compound  symmetry  system  expt.  theory  remark  result
PrAgO3  R-3c  -  -  SOGGA  doubtful: the cells may be in different spin or electronic states, so their differences needn't come from the stated change  mean atomic volume 13.2 Å³ per atom
NiBa2P2  I4/mmm, tetragonal  at 3 GPa  -  PBEsol  -  net spin moment 0.11 μB per atom
TlVF8  Amm2  +2% uniaxial strain along [001]  -  r2SCAN  doubtful  hole effective mass (harmonic mean over directions) 0.886 m_e
GaSrSiH  P3m1, trigonal  +1.2% biaxial strain in the (10-10) plane  -  MS2  -  theoretical direct band gap 1.435 eV
Al4Fe  I4/m, tetragonal  -  -  HSE06  -  electronic density of states near the Fermi level (within about 0.2 eV) 0.334 states/eV per atom
C2H8FN4O4P  Cc, monoclinic  -  -  PBEsol+D3  -  me* 3.78 m_e
Cu5Ag3  Cm, monoclinic  -  -  HSE06  -  mean atomic volume 14.3 Å³ per atom
Ga4Y  P21/m, monoclinic  -  -  PET-OMat-S (machine-learned potential)  -  enthalpy of formation -0.40 eV per atom
MgCd3Ga5  Fmm2  +3.6% shear strain between [100] and [001]  -  HSEsol  -  theoretical band gap 0.00 eV
TaFeSr2O6  P4/mmm, tetragonal  +3% biaxial strain in the (001) plane  unstrained TaFeSr2O6 (P21/c): volume = 12.57 Å³/atom (diffraction)  r2SCAN  -  mean atomic volume 13.2 Å³ per atom
Ag2Ba3P4  C2/m, monoclinic  -  -  r2SCAN  -  enthalpy of formation -0.84 eV per atom
SnCd5Se3TeS2  Cm  on the lattice of SnGe5Se3TeS2  -  r2SCAN  -  electronic density of states near the Fermi level (within about 0.4 eV) 0.073 states/eV per atom
WC2  R-3m  -  -  WC  -  theoretical band gap 0.00 eV
GaSiP  R3m, rhombohedral  -  -  optB88-vdW  -  mean atomic volume 20.8 Å³ per atom
Pb3GeSe4  I4/mmm, tetragonal  -  -  r2SCAN  -  hole effective mass (harmonic mean over directions) 0.120 m_e; median optical transition energy E_med 2.560 eV
As2TeO6  Cmce, orthorhombic  -  -  LDA  doubtful: it includes the strain energy of another functional's geometry  enthalpy of formation -1.28 eV per atom
CuCo3LuC  P6/mmm, hexagonal  +1.6% uniaxial strain along [0001], other dimensions held  -  TASK  -  electronic density of states near the Fermi level (within about 0.4 eV) 0.926 states/eV per atom
CdHf3C2  P63/mmc, hexagonal  +2.4% biaxial strain in the (11-20) plane  -  PBEsol  -  mean atomic volume 16.1 Å³ per atom
BaSr3O8  Pmm2  +2.25% shear strain between [001] and [100]  -  GW (G0W0@PBEsol)  -  theoretical direct band gap 5.276 eV; median optical transition energy E_med 12.25 eV
Ba2MnTeO6  P4/mmm  P4/mmm order with 33% unlike pairs  Ba2MnTeO6 (Fm-3m): ordered moment = 4.34 μB (for Mn, 2.1 K, neutron powder diffraction)  r2SCAN  -  electronic density of states near the Fermi level (within about 0.4 eV) 0.101 states/eV per atom; spin polarization near the Fermi level 34.30 %; largest single-site spin moment (m_max) 3.679 μB; ΔE relative to the Fm-3m configuration 85.95 meV/atom
MgTiBr6  R-3  -  -  HSE06  -  single-crystal elastic constant C13 15.24 GPa; single-crystal elastic constant C33 56.36 GPa; single-crystal elastic constant C44 19.39 GPa; Poisson's ratio (Voigt–Reuss–Hill average) 0.195; aggregate compressional wave velocity VP 3.291 km s⁻¹; speed of sound (shear waves, polycrystal) 2.026 km s⁻¹
MoMg2O5  Cmcm, orthorhombic  at 5 GPa  -  HSE06  -  theoretical band gap 3.06 eV
Pt2RhRu5  P3m1, trigonal  -  -  mBEEF  doubtful: it includes the strain energy of another functional's geometry  enthalpy of formation 0.01 eV per atom
PtCr2WP  P4/mmm, tetragonal  -  -  r2SCAN  -  net spin moment 0.00 μB per atom